DFT results

| compound | symmetry | case | method | remark | result | observed |
|---|---|---|---|---|---|---|
| Ta2W3CN4 | Amm2 | ε_[001] = +1%, uniaxial | DFT-r2SCAN | - | electronic density of states near the Fermi level (within about 0.2 eV) 0.325 states/eV per atom | - |
| ordered Sc0.5In0.5N | P3m1 | - | DFT-PBE | - | volume 12.2 Å³ per atom | - |
| ordered InP0.5As0.5 | R3m | - | DFT-r2SCAN | - | calculated band gap E_g 0.49 eV | - |
| LiMn2O3 | C2/c | +1% biaxial strain in the (100) plane | DFT-PBEsol | not the ground state | calculated band gap E_g 0.00 eV | - |
| zincblende cuprous chloride | F-43m | +1.5% biaxial strain in (110), no Poisson relaxation | DFT-PBE | - | nearest-neighbor distance averaged over all atoms 2.370 Å; shortest bond length from Cu to its first coordination sphere 2.370 Å; maximum distance from Cu to its first-shell neighbors 2.376 Å | - |
| W2CSi | R-3m | - | DFT-PBEsol | - | density 13.42 g/cm³; nearest-neighbor distance averaged over all atoms 2.261 Å; unit-cell edge length a 2.943 Å; c 20.18 Å; avg. NN distance at the W site (3 neighbors) 2.112 Å | - |
| LiPSe2 | Cc | (100) in-plane biaxial strain of +1.6% | HSE06@PBE | - | calculated band gap E_g 1.75 eV | - |
| cadmium monoantimonide | Pbca | (001) in-plane biaxial strain of -1.5% | PBE+D3 | - | strain energy 3.193 meV per atom; half-trace of the in-plane stress tensor (compression negative) -1.185 GPa | - |
| ordered InGa0.5Al0.5Se3 | R3 | ε_[11-20] = -0.5%, uniaxial | DFT-PBE | doubtful: the k-mesh, or the interpolation on it, may be too coarse | electronic density of states near the Fermi level (within about 0.2 eV) 0.018 states/eV per atom | - |
| WMo3Te8 | Pmm2 | +1.6% biaxial strain in the (010) plane | TASK | - | electron band mass 0.83 m0 | - |
| Fe2Co4InSb | R-3m | - | MACE-MPA-0 (machine-learned potential) | - | E_form 0.05 eV/atom | - |
| VNb2CN2 | C2 | on the lattice of TaNb2CN2 | DFT-PBEsol | - | nearest-neighbor distance averaged over all atoms 2.207 Å; avg. NN distance at the V site (6 neighbors) 2.222 Å | - |
| hafnium orthosilicate | Cmmm | - | PBE0@PBE | - | calculated min. direct gap 4.506 eV | - |
| Co3PdB2 | Fmm2 | - | PET-OMat-S (machine-learned potential) | without LO-TO splitting | highest-frequency Γ mode without LO–TO splitting 493 cm-1 | - |
| BiTe3 | R3m | - | PBE+D4 | - | electronic density of states near the Fermi level (within about 0.2 eV) 0.659 states/eV per atom; Fermi velocity averaged over the Fermi surface 7.405 10⁵ m/s | - |
| LaYSc2O6 | P-3m1 | - | MACE-MPA-0 (machine-learned potential) | without LO-TO splitting | highest-frequency Γ mode without LO–TO splitting 676 cm-1 | - |
| NaLaZr2O6 | I-42m | - | SevenNet-l3i5 (machine-learned potential) | - | wavenumber of the lowest-lying optical phonon at the Brillouin zone centre (negative if imaginary) -126.9 cm-1 | - |
| ordered Ge0.5Si0.5O2 | Cmmm | ε_[100] = +2.4%, uniaxial | PBEsol+D3 | - | calculated band gap E_g 2.39 eV | - |
| ordered GeS0.5Se0.5 | - | 2D sheet | DFT-PBEsol | - | nearest-neighbor distance averaged over all atoms 2.418 Å; distance between the outermost atomic planes 2.538 Å; unit-cell edge length a 3.907 Å; average Ge-site bond length (first coordination sphere) 2.648 Å | - |
| Mn4Co4CN | P4/mmm | - | MACE-MPA-0 (machine-learned potential) | - | volume 10.5 Å³ per atom | - |
| ordered Cd0.5Zn0.5C2N2S2 | I-4 | (001) in-plane biaxial strain of -1.2% | DFT-PBEsol | - | unit-cell edge length a 10.90 Å; c 4.786 Å; density 2.397 g/cm³; nearest-neighbor distance averaged over all atoms 1.459 Å; shortest bond length from C to its first coordination sphere 1.175 Å; maximum distance from C to its first-shell neighbors 1.175 Å | unstrained Cd0.5Zn0.5C2N2S2 (I-4): a = 11.135, c = 4.376 Å (X-ray diffraction) |
| ZrSi3O8 | C222 | - | WC | doubtful: it includes the strain energy of another functional's geometry | E_form -2.74 eV/atom | - |
| ordered W0.5Mo0.5O3 | Pm | (001) in-plane biaxial strain of +3.6% | rev-vdW-DF2 | - | volume 13.0 Å³ per atom | - |
| ordered TiGe0.5Si1.5 | P2/c | (001) in-plane biaxial strain of -1% | DFT-PBEsol | - | unit-cell edge length a 4.766 Å; b-axis lattice constant 8.194 Å; c 4.911 Å; density 5.005 g/cm³; nearest-neighbor distance averaged over all atoms 2.541 Å; shortest bond length from Ti to its first coordination sphere 2.548 Å | - |
| K2TaNbO6 | P4mm | +1.6% biaxial strain in the (001) plane, other dimensions held | DFT-PBE | - | nearest-neighbor distance averaged over all atoms 2.137 Å; shortest bond length from O to its first coordination sphere 1.876 Å; maximum distance from O to its first-shell neighbors 2.043 Å | - |
| Cd2SnMgSe4 | Pmm2 | - | DFT-PBE | - | E_form -0.63 eV/atom | - |
| tungsten mononitride | P63mc | ε_[0001] = +1%, uniaxial | DFT (LDA) | - | electronic density of states near the Fermi level (within about 0.4 eV) 0.404 states/eV per atom | - |
| Ge3Ga2Se6 | R3m | - | MACE-MPA-0 (machine-learned potential) | doubtful: it includes the strain energy of another functional's geometry | E_form -0.32 eV/atom | - |
| SiZr2NbO8 | P-4m2 | - | DFT-PBE | - | volume 11.0 Å³ per atom | - |
| Au3InSn4 | P-3m1 | -2.25% biaxial strain in (11-20), no Poisson relaxation | DFT-PBEsol | - | nearest-neighbor distance averaged over all atoms 2.798 Å; shortest bond length from Sn to its first coordination sphere 2.764 Å; maximum distance from Sn to its first-shell neighbors 3.537 Å | - |
| Zr2V | P-6m2 | using the Ti2V cell parameters | PW91 | - | electronic density of states near the Fermi level (within about 0.2 eV) 1.139 states/eV per atom; Fermi velocity averaged over the Fermi surface 2.987 10⁵ m/s | - |
| ordered CdS0.5Se0.5 | I212121 | (001) in-plane biaxial strain of -2% | HSE06@PBE | doubtful: the k-mesh, or the interpolation on it, may be too coarse | calculated min. direct gap 1.596 eV | - |